Simulation summary

formula	symmetry	system	theory	volume [Å³ per atom]	expt.
trigonal ScAl3B2N6	P3m1, No. 156	P = 10 GPa	GGA-PBEsol	9	-
rhombohedral TaRu2CrN4	R3m, No. 160	-	BEEF-vdW	10	-
rhombohedral CuInSn2O6	R3, No. 146	-2% [11-20] uniaxial strain	GGA-PBEsol	12	-
trigonal Rh2Ga2Ge	P-3m1, No. 164	-	MACE-MPA-0 (machine-learned potential)	16	-
triclinic SrAg2GeS2Se2	P1, No. 1	P1-ordered, unlike-pair fraction 50%	GGA-PBEsol	23	-
monoclinic Ti4Ni4GeSi3	Pm, No. 6	-	GGA-PBEsol	13	-
rutile NbO2	P42/mnm, No. 136	-	GGA-PBEsol	12	NbO2 (I41/a): volume 11.59 Å³/atom (diffraction)
tetragonal AgCu2Al	P4/mmm, No. 123	-	DFT-LDA	13	-
TiNb4	C2/m	-0.8% uniaxial strain along [100]	HSE	18	-
monoclinic PtFe5	C2/m, No. 12	ISPIN = 1	GGA-PBEsol	11	-
monoclinic K2Fe2AlGaH12	C2, No. 5	under biaxial strain of +3% in the (001) plane	PET-OMAD-S+D3(BJ) (machine-learned potential)	10	-
rhombohedral In3Al2P3As2	R3m, No. 160	P = 4 GPa	GFN1-xTB (tight binding)	23	-
tetragonal Tl2TiFCl4	P4/mmm, No. 123	-	GGA-PBEsol	26	-
orthorhombic BaNb2O6	Pbcn, No. 60	-	MACE-MPA-0 (machine-learned potential)	15	BaNb2O6 (P21/c): volume 13.86 Å³/atom (diffraction)
hcp Mn	-	calculated at 10 GPa from an initial hcp cell	DFT-LDA	10	Mn (I-43m) at ambient pressure: volume 12.20 Å³/atom (diffraction)
ZnMn2SnO6	R3	no spin	r²SCAN	10	-
hexagonal TiW2	P63/mmc, No. 194	-	SevenNet-0 (machine-learned potential)	17	-
W2MoCo3	Pmm2	+2.4% biaxial strain in the (010) plane	r²SCAN	13	-
NiGe	C2/m	-	CHGNet 0.3.0 (machine-learned potential)	14	NiGe (Pnma): volume 13.40 Å³/atom (diffraction)
Sr2CuPd3P4	P-4m2	-1.5% biaxial strain in the (001) plane	GGA-PBEsol	17	-
trigonal Ru2BiO6	P-31m, No. 162	under biaxial strain of +3% in the (0001) plane	r²SCAN	13	-
cubic ordered W0.25Mo0.75	Fm-3m, No. 225	P = 5 GPa	DFT-LDA	15	-
half-Heusler TiNiGe	F-43m	+2.4% uniaxial strain along [111]	SevenNet-l3i5 (machine-learned potential)	15	-
tetragonal Ir8Li3MgGe4	I4/mmm, No. 139	-	r2SCAN+SOC	13	-
trigonal In3Se2S	P3m1, No. 156	P = 6 GPa	rev-vdW-DF2	25	-
rhombohedral Ag3AsSe3	R3c, No. 161	-	GGA-PBEsol	22	volume 23.06 Å³/atom (diffraction)
trigonal BaHg2P2	P-3m1, No. 164	-	PET-MAD-S 1.6 (machine-learned potential)	26	-
monoclinic K2CaTiSe4	P2/m, No. 10	-	optPBE-vdW	27	-
Zr2Pt2S6TeSe	P1	-	rVV10	22	-
In2ZnSnSe4	I-42m	-	HSE	27	-
Ga4NPAs2	P-4m2	-	GGA-PBEsol	19	-
tetragonal Hg2Cd2S3Te	P4mm, No. 99	-	r²SCAN	24	-